Calculated properties

Calculations on zinc on the aluminum site (next to 4 As) in Al2PAs (R3m, rhombohedral) (1 out of 16) with DFT-PBE (remark: doubtful: the moment doesn't fit the electron count, so bands are partly filled on this k-mesh) yield a net spin moment of the cell of 0.555 μB and a largest spin moment on one atom of 0.057 μB. Calculations on a (001) film of CaSi (about 10 Å thick, with Ba for the outermost Ca) with DFT (r2SCAN) (remark: doubtful) yield a density of states within about 0.2 eV of the Fermi level of 0.302 states/eV per atom. Calculations on β-PbO with MACE-MPA-0+D3(BJ) (machine-learned potential) yield a volume of 19.4 Å³ per atom. Experiment gives it a volume of 19.22 Å³/atom (diffraction). Calculations on LiMg2 (P6_3/mmc, hexagonal) with r²SCAN+D3(BJ) yield a computed band gap of 0.00 eV. With DFT (r2SCAN), we obtain for the (11-20) surface of rhombohedral perovskite LaCoO3 (t_film = 10.8 Å) an electron affinity of 4.93 eV. With DFT-PBEsol, we obtain for the (100) surface of Ga4AlN5 (I-4, tetragonal) (t_film = 14.1 Å) an ionization energy of 5.81 eV. With PET-OMat-S (machine-learned potential), we obtain for the (100) surface of HfIrSi2 (Pmn2_1, orthorhombic) (t_film = 8.1 Å) a surface energy of 1.41 J/m². Calculations on gallium on the tin site in ZrSnTe4 (P-3m1, trigonal) (1 out of 4) with rev-vdW-DF2 yield a density of states within about 0.4 eV of the Fermi level of 0.451 states/eV per atom. Calculations on a sheet of TaW2S6 with DFT-PBEsol yield a mean distance to the nearest neighbour of 2.408 Å, a height between the outermost atoms of 3.102 Å, a lattice constant a of 5.560 Å, a mean distance from W to its 6 nearest neighbours of 2.404 Å and a mean distance from Ta to its 6 nearest neighbours of 2.443 Å. Calculations on Zr4Nb2C3N3 (P-3m1) with LDA (VWN) yield a density of states within about 0.4 eV of the Fermi level of 0.297 states/eV per atom. With SevenNet-0 (machine-learned potential), we obtain for a neutral Si-on-Ni antisite in PtNiSi2 (Pmc21) (32-atom cell, from the pure elements) a formation energy of 1.94 eV. With DFT-PBE, we obtain for YInScAlN4 (Cm, monoclinic) a volume of 14.8 Å³ per atom. Calculations on a nanosheet of Mg2Sb2Se3S3 with DFT (r2SCAN) (remark: doubtful: it includes the strain energy of another functional's geometry) yield an energy of mixing from MgSbSe3 and MgSbS3 as such sheets of 1.701 meV/atom. Calculations on Na substituting for Ba in BaSrTiSnO6 (F-43m) (1 in 4) with PET-OMat-S (machine-learned potential) yield a substitution energy of 3.89 eV. With DFT (r2SCAN), we obtain for a nanosheet of GeSb2Te4 (R3m, rhombohedral) (1 ML) (remark: doubtful: it includes the strain energy of another functional's geometry) a formation energy of -0.08 eV per atom. Calculations on SrRh2Ge2 (I4/mmm, tetragonal) with PET-OMat-S (machine-learned potential) yield a volume of 19.6 Å³ per atom.